Calculated properties

crystal, symmetry, theory, result, experiment
Ag2HfF8, P-3m1, DFT (r2SCAN), enthalpy of formation -2.46 eV/atom, -
KCu6P2, P4/mmm, DFT (r2SCAN), "unscreened plasma energy of the conduction electrons 4.67 eV; minimum principal-axis bare plasma energy ħω_p,min 1.32 eV; energy of the lowest plasmon mode 13.61 eV; solar absorptivity of the opaque material 49 %; visible light transmittance of a 10 nm film 38 %; width of the hyperbolic frequency range 1.07 eV", -
NaBaLaCl6, P-31c, hybrid DFT (HSE06), calculated bandgap 6.64 eV, -
CaZrSe3 (calcium zirconium selenide), Pnma, r2SCAN+rVV10 shifted to the HSE06 gap, "n (E ∥ a, λ = 589 nm) 3.26; n_b(589 nm) 3.75; refractive index n_c at 589 nm 3.40", -
V3O7(OH), P21/m, r2SCAN+rVV10, enthalpy of formation -2.30 eV/atom, -
CaY2Si6, P6/mmm, DFT (r2SCAN), Si–Si nearest-neighbor distance 2.33 angstrom; nearest-neighbour Y–Si distance 3.10 angstrom; nearest-neighbour Ca–Si distance 3.11 angstrom, -
KScHBP2O9, P-1, DFT (r2SCAN), average volume per atom 12.0 Å3/atom, "volume 11.97 Å³/atom (295 K, diffraction)"
Sr2CoO3Cl, P21/m, r2SCAN+U, bulk elastic modulus 70 GPa, -
C2H6N4O, P21/c, hybrid DFT (HSE06), calculated direct band gap 6.05 eV; calculated electronic band gap E_g with SOC included 6.05 eV, -
Fe3OF5, Cmmm, r2SCAN+U, elastic stiffness constant C11 202 GPa; elastic stiffness constant C12 39.1 GPa; elastic stiffness constant C13 106 GPa; elastic stiffness constant C22 237 GPa; elastic stiffness constant C23 93.4 GPa; elastic stiffness constant C33 194 GPa, -
VAt2Cl, Cmcm, hybrid DFT (HSE06), calculated bandgap 0.78 eV, -
K2Co2PdO6, C2/m, r2SCAN+U, VB1–VB2 splitting 0.16 eV, -
Mg6TiO8, Fm-3m, DFT (r2SCAN), average volume per atom 10.0 Å3/atom, -
Nb2Ni3Si, P63/mmc, DFT (r2SCAN), "plasma frequency 3.11 eV; r.m.s. Fermi speed 2.86 ×10⁵ m/s; ρ_0λ product 15.8 ×10⁻¹⁶ Ω m²; ω_p,min 2.77 eV; ω_p,max 3.69 eV; resistivity–mean free path product along the best axis 11.7 ×10⁻¹⁶ Ω m²", -
Tb5Si3C, P63/mcm, DFT (r2SCAN), "unscreened plasma energy of the conduction electrons 1.90 eV; minimum principal-axis bare plasma energy ħω_p,min 1.15 eV; energy of the lowest plasmon mode 14.81 eV; solar absorptivity of the opaque material 53 %; visible light transmittance of a 10 nm film 28 %; width of the hyperbolic frequency range 0.00 eV", -
C16H15NO5, P21, r2SCAN+rVV10, nearest-neighbour C–H distance 1.08 angstrom; nearest-neighbour C–O distance 1.21 angstrom; C–C nearest-neighbor distance 1.36 angstrom; nearest-neighbour C–N distance 1.37 angstrom, -